First-principles data

orthorhombic LaFeO3 [Pnma] by r2SCAN+U → bulk modulus K 176 GPa [experiment: bulk modulus = 175 GPa (powder, 110 K, high-pressure neutron diffraction to 6.4 GPa)]
KBaTa2O6 [Fm-3m] by r²SCAN → ρ 7.97 g/cm^3, E_hull (compound itself excluded from the hull) 1 meV/atom, energy of cohesion 6.65 eV/atom, DOS at the Fermi level 0.18 per eV per atom
MnP-type PdSi [Pnma] by phonons alone in r2SCAN, at 300 K → r2SCAN electron mean free path at 300 K, including any spin-orbit correction 9.6 nm, ρ_ph(300 K) from r2SCAN with any SOC correction 14.95 μΩ-cm
Y2Ga [Pnma] by r2SCAN+rVV10, with independent particles → extinction coefficient k of the film at 193 nm 1.92, n_film(193 nm) 1.45
Ba₃Ag₂S₄ [C2/m] by r2SCAN+rVV10 → ρ 5.32 g/cm^3, E_hull (compound itself excluded from the hull) 10 meV/atom, energy of cohesion 4.49 eV/atom
CdGaBO4 [I-4] by r2SCAN with the gap of HSE06, with independent particles → extinction coefficient k of the film at 193 nm 0.30, n_film(193 nm) 2.02
cubic ZrO₂ [Fm3̄m] by HSE06 → calculated direct gap E_g^dir 5.40 eV [experiment: ZrO2 (monoclinic, P21/c): smallest direct gap = 5.3 eV (electron energy loss spectroscopy)]
FeAs₄ [P2₁/c] by HSE06 → calculated bandgap energy 1.5 eV
AlS [R3m] by r²SCAN → highest piezoelectric coupling k² for thickness-longitudinal vibration 0.1 %, maximum longitudinal piezoelectric strain coefficient 1.2 pC/N, maximum longitudinal piezoelectric stress coefficient 0.08 C/m2, maximum effective transverse piezoelectric coefficient e31,f 0.10 C/m2, maximum longitudinal piezoelectric voltage coefficient 16.9 mV m/N, highest thin-film figure of merit for energy harvesting (e31,f²/ε) 0.1 GPa
Ta₂Ge [I4/mcm], spin-orbit: if heavy by Eliashberg theory (on r2SCAN's linear response, with PBEsol's spin-orbit correction) → clean-limit coherence length (r2SCAN, with any SOC correction) 207 nm, electron–phonon coupling constant times mean square phonon energy (r2SCAN, including any spin–orbit correction) 120 meV²
K₄MgCl₆ [Im3̄m] by r2SCAN+rVV10 → bulk modulus K 15 GPa
Ti₃SiN₂ [P6₃/mmc] by r²SCAN → bulk modulus K 219 GPa
La₄B₂N₅ [C2/m] by isotropic Eliashberg theory in r2SCAN → isotropic Migdal–Eliashberg critical temperature 0.0 K
Ta₂Te [P4/nmm] by vdW-DF3-opt2 → ρ 12.62 g/cm^3, E_hull (compound itself excluded from the hull) -7 meV/atom, DOS at the Fermi level 0.81 per eV per atom
Lu₂CdO₄ [Fd3̄m] by r²SCAN → mean atomic volume 15 Å^3/atom
Pr₂PdAs₂ [P6₃/mmc] by r²SCAN → electrical resistivity due to phonon scattering at 300 K in the direction of highest conductivity, calculated with r²SCAN 72.30 μΩ-cm